DFT results

Calculations on BaSrZr2O6 (space group P4/mmm) (at 4.5 GPa) with HSE06 hybrid DFT yield a calculated band gap of 4.81 eV.

With DFT (PBE), we obtain for TaSn (space group P-6m2) a density of states within about 0.4 eV of the Fermi level of 1.167 states/eV per atom.

With DFT (PBE), we obtain for ReAl (space group P4/mmm) (at the lattice parameters of MnAl) (remark: doubtful) an elastic constant C33 of 126.5 GPa.

With SevenNet-0 (machine-learned potential), we obtain for a 2D sheet of PbGeCTe (biaxially strained in plane by +2%) an energy relative to the unstrained cell of 9.240 meV/atom and a mean in-plane stress, positive in tension of 2.927 N/m.

With HSEsol, we obtain for ε-FeSi (space group P213) (-4.5% uniaxial strain along [111]) (remark: doubtful: the step to a band edge, which was taken from another method's bands, may not hold here) a calculated smallest direct gap of 1.255 eV. In experiments on unstrained FeSi (cubic FeSi (B20), P213), the smallest direct gap is 0.07 eV (single crystal, 7 K, spectroscopic ellipsometry).

Calculations on SnGeSi₅C₅ (space group Cm) (-1% isotropic strain within the (001) plane) with PET-MAD-S 1.6 (machine-learned potential) yield a volume of 17.0 Å³/atom.

Calculations on SnSiO4 (space group Cmmm) (-3% biaxial strain in the (001) plane, other dimensions held) with r2SCAN meta-GGA yield a calculated band gap of 3.88 eV.

With GFN1-xTB (tight binding), we obtain for NbW3Se8 (space group Imm2) (-1% biaxial strain in the (010) plane) a density of states within about 0.4 eV of the Fermi level of 0.310 states/eV per atom, an energy relative to the unstrained cell of 2.072 meV/atom and a mean in-plane stress, positive in tension of -1.799 GPa.

With DFT (PBEsol), we obtain for TiMo₂ (space group I4/mmm) (remark: without LO-TO splitting) a top optical phonon of 264 cm-1.

Calculations on Sc₂In₂BN₅ (space group R3m) with DFT (PBEsol) yield a density of 6.281 g/cm³, a mean distance to the nearest neighbour of 2.167 Å, a lattice constant a of 3.117 Å, a lattice constant c of 37.74 Å and a mean distance from the B site to its 6 nearest neighbours of 2.022 Å.

Calculations on InB₂Sb₃ (space group P6̄m2) with PBE+D3(BJ) yield an energy of formation of 0.60 eV/atom.

Calculations on RuCo (space group Cm) (-3% uniaxial strain along [001]) with PET-OMat-S (machine-learned potential) yield an energy relative to the unstrained cell of 12.12 meV/atom and a uniaxial stress, positive in tension of -11.21 GPa.